Experiment gives bulk YRuO3 (Pnma) a band gap of 0.07 eV (temperature dependence of resistivity). At the HSEsol level, the (001) surface of YRuO3 in Pnma (film thickness 5.1 Å) shows a calculated band-gap energy of 1.66 eV. At the GAM level, the (001) surface of Ba2Se3 in P-1 (film thickness 6.5 Å) shows a calculated band-gap energy of 1.53 eV. According to HISS, GeSi2O6 in C2/c has a calculated band-gap energy of 7.78 eV. Experimentally, bulk YBO2Se (Cmc21) has a band gap of 3.45 eV (optical). According to r2SCAN meta-GGA, the (100) surface of YBO2Se in Cmc2_1 (film thickness 11.2 Å) has a calculated band-gap energy of 3.12 eV. According to r²SCAN+D3(BJ)-ATM+SOC, the (100) surface of Cs2TlSb in Imm2 (13.8 Å film) has a calculated band-gap energy of 0.50 eV. At the HISS level, the (11-20) surface of Y2SSeH2 in P-3m1 (film thickness 7.5 Å) shows a calculated band-gap energy of 3.27 eV. At the HSE12 level, a (001)-cut slab of TaNb2 (about 10 Å thick, with vanadium in place of the outermost niobium) shows a calculated band-gap energy of 0.00 eV. According to HSEsol, the (001) surface of NbRuP in Pnma (film thickness 7.1 Å) has a calculated band-gap energy of 0.00 eV.